{"compound": "Cr(OH)2", "space_group": "P1", "method": "r2SCAN meta-GGA", "net magnetic moment μ [Bohr magnetons per atom]": 0.0}
{"compound": "NaAcSe2", "space_group": "P63mc", "method": "r2SCAN+rVV10", "volume [Å3/atom]": 31}
{"compound": "Cs2WO4", "space_group": "C2/m", "method": "HSE06 hybrid DFT", "net magnetic moment μ [Bohr magnetons per atom]": 0.0}
{"compound": "BiHgO2Br", "space_group": "C2/c", "system": "temperature: 300, doping: 18", "method": "r2SCAN's bands with HSE06's correction to the gap (with spin-orbit coupling)", "calculated band gap (+) or band overlap (−) with spin–orbit coupling [eV]": 2.71}
{"compound": "Li2NbH7", "space_group": "P21/m", "method": "r2SCAN meta-GGA", "net magnetic moment μ [Bohr magnetons per atom]": 0.0}
{"compound": "VF3", "space_group": "R-3c", "method": "r2SCAN+rVV10", "formation energy [eV/atom]": -3.3, "experimental value": "formation enthalpy -319 kcal/mol (298 K)"}
{"compound": "Sc2RuTe2", "space_group": "I-42d", "method": "r2SCAN meta-GGA", "volume [Å3/atom]": 23}
{"compound": "TmCuS2", "space_group": "Pnma", "method": "r2SCAN meta-GGA", "density [g/cm³]": 6.16, "energy above the lowest-energy combination of other phases [meV/atom]": -15}
{"compound": "ZnBe2N2", "space_group": "C2/m", "method": "r2SCANh", "net magnetic moment μ [Bohr magnetons per atom]": 0.0}
{"compound": "CoF2", "space_group": "C2/m", "method": "r2SCAN+U", "calculated Eg^dir [eV]": 3.90}
{"compound": "Mn5F6", "space_group": "R-3m", "method": "r2SCAN+U", "density [g/cm³]": 2.82, "energy above the lowest-energy combination of other phases [meV/atom]": 333, "DOS at EF [per eV per atom]": 0.05}
{"compound": "Bi3O3(OH)Cl2", "space_group": "P1", "method": "r2SCAN meta-GGA", "volume [Å3/atom]": 19}
{"compound": "filled skutterudite CeFe4P12", "system": "compare: mixture", "method": "RPBE against the same mixture", "RPBE energy relative to the mixture of competing phases [meV/atom]": -60}
{"compound": "SrIrSn", "space_group": "P4/nmm", "method": "DFT (PBE)", "net magnetic moment μ [Bohr magnetons per atom]": 0.0}
{"compound": "Cs2CoMn2Se4", "space_group": "C222", "method": "DFT (PBE)", "formation energy [eV/atom]": -0.7}
{"compound": "EuHf(BO3)2", "space_group": "R-3", "method": "HSE06 hybrid DFT", "HSE06 band gap [eV]": 3.33}
{"compound": "CrMoBr6", "space_group": "P42/m", "method": "r2SCAN+rVV10", "density [g/cm³]": 4.48, "energy above the lowest-energy combination of other phases [meV/atom]": 41, "cohesive energy (E_coh) [eV/atom]": 3.21}
{"compound": "LiBiO2", "space_group": "Iba2", "method": "r2SCAN meta-GGA", "volume [Å3/atom]": 15, "experimental value": "LiBiO2 (Ibam): volume 14.51 Å³/atom (diffraction)"}
{"compound": "Ta6Cu4Al3", "space_group": "C2/m", "method": "DFT (PBE)", "density [g/cm³]": 11.90, "energy above the lowest-energy combination of other phases [meV/atom]": -23, "cohesive energy (E_coh) [eV/atom]": 5.85, "DOS at EF [per eV per atom]": 0.60}
{"compound": "BaPtTe", "space_group": "P213", "method": "r2SCAN+rVV10", "modulus of elasticity in shear [GPa]": 11, "modulus of elasticity in tension [GPa]": 31}
{"compound": "ZrOsSi", "space_group": "P-62m", "method": "DFT (PBE)", "density [g/cm³]": 10.64, "energy above the lowest-energy combination of other phases [meV/atom]": 11, "cohesive energy (E_coh) [eV/atom]": 7.23, "DOS at EF [per eV per atom]": 0.48}
{"compound": "K2S2O7", "space_group": "C2", "method": "DFT (PBE)", "formation energy [eV/atom]": -1.6, "experimental value": "K2S2O7 (monoclinic, C2/c): formation enthalpy -1984.5 kJ/mol (298 K)"}
{"compound": "K2TiS3", "space_group": "C2/m", "method": "r2SCAN meta-GGA", "density [g/cm³]": 2.59, "energy above the lowest-energy combination of other phases [meV/atom]": 112, "cohesive energy (E_coh) [eV/atom]": 4.03}
{"compound": "Ag3SbS3", "space_group": "Cc", "method": "r2SCAN+rVV10", "formation energy [eV/atom]": -0.1, "experimental value": "Ag3SbS3 (R3c): formation enthalpy -141 kJ/mol (at 298 K, by electromotive force measurements)"}
{"compound": "Mn2ScMoO6", "space_group": "R3", "method": "r2SCAN+U", "formation energy [eV/atom]": -2.5}
{"compound": "Rb3LaF6", "space_group": "R3", "method": "HSE06 hybrid DFT", "calculated band gap Eg [eV]": 8.0}
{"compound": "ScNiGe", "space_group": "I4/mmm", "method": "DFT (PBE)", "volume [Å3/atom]": 20}
{"compound": "RaBaF4", "space_group": "R-3m", "method": "r2SCAN meta-GGA", "r2SCAN-calculated ε_inf": 2.29}
{"compound": "Ti5FeGe2", "space_group": "P-4m2", "method": "DFT (PBEsol)", "density [g/cm³]": 6.34, "DOS at EF [per eV per atom]": 1.45}
{"compound": "BaSnS3", "space_group": "Imma", "method": "r2SCAN meta-GGA", "volume [Å3/atom]": 25}
{"compound": "YB3O6", "space_group": "Ibam", "method": "r2SCAN meta-GGA", "formation energy [eV/atom]": -3.0}
{"compound": "PdSeCl", "space_group": "C2/m", "method": "HSE06 hybrid DFT", "calculated Eg^dir [eV]": 1.87}